First-principles data

## Nb$_{2}$ZrC$_{3}$ [P$\bar{3}$m1]
LDA results
DOS near E$_{F}$ (about ±0.2 eV): 0.309 states/eV per atom

## PdS [P4$_{2}$/mmc]
r2SCAN results
E$_{form}$: -0.5 eV per atom
observed: PdS (P42/m): formation enthalpy = -18 kcal/mol (298 K)

## LaRh2Ge2 [I4/mmm]
WC results
DOS near E$_{F}$ (about ±0.2 eV): 0.553 states/eV per atom

## zinc-blende GaAs [F-43m]
PBEsol results
polycrystalline longitudinal sound velocity: 4.889 km/s
transverse elastic wave velocity in the polycrystal: 2.848 km/s
Debye temperature from elastic wave velocities: 332.3 K
observed: longitudinal speed of sound = 5.12 km/s, transverse speed of sound = 3.35 km/s (single crystal, 300 K, piezoelectrically active shear mode), Debye temperature = 344 K (zincblende, 300 K)

## α-Sn, -2.4% [110] uniaxial strain
GFN1-xTB (tight binding) results
strain energy: 3.771 meV atom⁻¹
uniaxial stress σ (positive in tension): -1.393 GPa

## V3Co [Pm-3n]
PBEsol results
DOS near E$_{F}$ (about ±0.2 eV): 0.769 states/eV per atom
G$_{VRH}$: 120.0 GPa
Hill-averaged Young's modulus: 307.1 GPa
C$_{11}$: 444.0 GPa
C$_{12}$: 126.3 GPa
C$_{44}$: 99.35 GPa

## BaSrCd$_{4}$As$_{4}$ [C2/m]
PBEsol results
mean atomic volume: 26 Å³ per atom

## YScB4 [Pmmm]
LDA results
DOS near E$_{F}$ (about ±0.4 eV): 0.322 states/eV per atom
ΔH$_{mix}$ relative to YB$_{2}$ (P6/mmm) and ScB$_{2}$ (P6/mmm): 30.60 meV atom⁻¹

## BPSe$_{4}$ [I$\bar{4}$]
PBE results
E$_{form}$: -0.1 eV per atom

## YLu3Ni4Sb4 [P-43m]
LDA results
calculated bandgap energy: 0.2 eV

## ZrSiO4 [I41/amd]
PET-MAD-S 1.6+D3(BJ) (machine-learned potential) results
mean atomic volume: 11 Å³ per atom
observed: volume = 10.88 Å³/atom (diffraction)

## ScGaN$_{2}$ [R$\bar{3}$m]
PBEsol results
G$_{VRH}$: 106.1 GPa
Hill-averaged Young's modulus: 274.2 GPa
C$_{11}$: 430.0 GPa
C$_{12}$: 137.5 GPa
C$_{13}$: 103.7 GPa